1. orthorhombic CrMnO4 [#63], Fe_Cr defect, 1 of 6 replaced: r2SCAN+rVV10 (remark: not the ground state) net spin moment of the cell 32 μB, largest spin moment on one atom 3.647 μB
2. Cr2FeRhN [P4/mmm]: HSE12s largest spin moment on one atom 3.373 μB
3. tetragonal Au5Zn4Ge [#123], (101)-oriented surface, film 9.4 angstroms in thickness: hybrid DFT (HSE06) (remark: doubtful: it includes the strain energy of another functional's geometry) surface energy 1.02 J/m2
4. La4MnOSe6 [P63mc], Sb substituting for Se (5-fold site), 1 in 12: MS-PBEl net spin moment of the cell 9 μB, largest spin moment on one atom 4.276 μB
5. tetragonal Nb2Pt9Al [#123], Au_Pt defect (site 3 of 4), 1 of 18 replaced: TM density of states within about 0.4 eV of the Fermi level 0.792 states/eV per atom
6. hexagonal W2MoSe2Te4 [#187]: hybrid DFT (HSE06) calculated widest gap near the Fermi level 0.369 eV, calculated gap between filled and empty levels 0.369 eV
7. rhombohedral Th3N4 (trithorium tetranitride) [#166], La_Th defect (4-fold site), 1 of 21 replaced: DFT (r2SCAN) lattice constant a 3.869 Å, lattice constant c 27.56 Å, mean distance from the doped site to its 4 nearest neighbours 2.423 Å, change in volume per atom 0.104 %
8. orthorhombic Ru2Cu3Pt5Al4 [#38]: DFT (PBEsol) bulk modulus 193 GPa
9. trigonal Fe2Ga2S5 [#164]: rVV10 (remark: not the ground state) volume 19.3 Å³/atom
10. tetragonal MoPt2Cu [#123], (110)-oriented surface, film 5.8 angstroms in thickness: r2SCAN+SOC work function 4.96 eV
11. BaSr3Ti4O12 [P4/mmm], Ca substituting for Sr (site 1 of 2), 1 in 6: hybrid DFT (HSE06) calculated widest gap near the Fermi level 3.296 eV, calculated gap between filled and empty levels 3.296 eV; vs experiment: Ba0.25Sr0.75TiO3 (alloy, Pm-3m): band gap = 3.4 eV (film, UV-vis spectrophotometry)
12. tetragonal La8Ge5Sb [#82], La_i^0 defect, cell size N_atoms = 28: DFT (r2SCAN) largest shift of a host atom 0.379 Å
13. tetragonal Fe3Al (triiron aluminide) [#123]: PBEsol+DMFT largest lasting moment of a d shell in the paramagnet 2.170 μB, largest instantaneous moment of a d shell 2.529 μB
14. monoclinic Hf2ZrV2Se10 [#12], two-dimensional (2D) nanosheet, layer number N = 1: r2SCAN+D3(BJ) work function 5.88 eV
15. hexagonal UHg2 [#191], (10-10)-oriented surface, film 13.2 angstroms in thickness: DFT-LDA surface energy 1.30 J/m2
16. rhombohedral Nb2Ni3Si [#166]: MS-B86bl density of states within about 0.4 eV of the Fermi level 1.184 states/eV per atom
17. tetragonal Mg5Au4Ge [#123], (101)-oriented surface, film 9.5 angstroms in thickness: HISS work function 3.77 eV
18. tetragonal IrPt8 [#139], (001)-oriented surface, film 3.9 angstroms in thickness: DFT-LDA (remark: doubtful: it includes the strain energy of another functional's geometry) surface energy 2.80 J/m2
19. monoclinic TeAsI [#12], P_As defect, 1 of 12 replaced: r2SCAN+D4 (remark: doubtful: it includes the strain energy of another functional's geometry) substitution energy 0.48 eV
20. ilmenite-type zinc metagermanate [#148], Cu_Ge defect, 1 of 8 replaced: DFT (PBEsol) substitution energy 5.03 eV
21. monoclinic Hf3Zr2S8Te2 [#8], two-dimensional (2D) nanosheet, 2-layer slab: HSE12 calculated smallest direct gap 0.915 eV
22. Pb2SeTe [C2/m], (010) surface, 17.8 Å film: DFT (PBEsol) surface energy 0.35 J/m2
23. GaSe (gallium monoselenide), two-dimensional (2D) nanosheet: hybrid DFT (HSE06) calculated widest gap near the Fermi level 2.740 eV, calculated gap between filled and empty levels 2.740 eV
24. trigonal Al2Si2P3Br3 [#157]: r2SCAN+D3(BJ) calculated band gap 2.52 eV